DFT results

r²SCAN+rVV10 predicts that Pb2CdBeS4 (space group P3m1) has a volume of 25.6 Å³/atom. r²SCAN+rVV10 predicts that hexagonal GeTe (space group P63/mmc) has a volume of 26.8 Å³/atom. As measured, GeTe (Fm-3m) has a volume of 27.16 Å³/atom (diffraction). PET-OMAD-S (machine-learned potential) gives tetragonal Al3GaPd4La2 (space group P-4m2) (uniaxial strain ∥ [001]: -2.4%) a volume of 19.2 Å³/atom. GGA-PBEsol gives rhombohedral InMg2SbO6 (space group R3) a volume of 11.3 Å³/atom. GGA-PBEsol gives Ti2FePdBi2 (space group I-42d) (at 2.5 GPa) a volume of 18.7 Å³/atom. PET-MAD-S 1.6+D3(BJ) (machine-learned potential) predicts that monoclinic C5FeO5 (space group C2/c) (at 3 gigapascals) has a volume of 12.7 Å³/atom. When C5FeO5 (C2/c) at ambient pressure is measured, the volume is 16.01 Å³/atom (diffraction). r²SCAN+D3(BJ) predicts that trigonal VHf2SSe5 (space group P3m1) has a volume of 23.1 Å³/atom. r²SCAN gives Sc2Fe2Zn (space group Immm) a volume of 16.6 Å³/atom.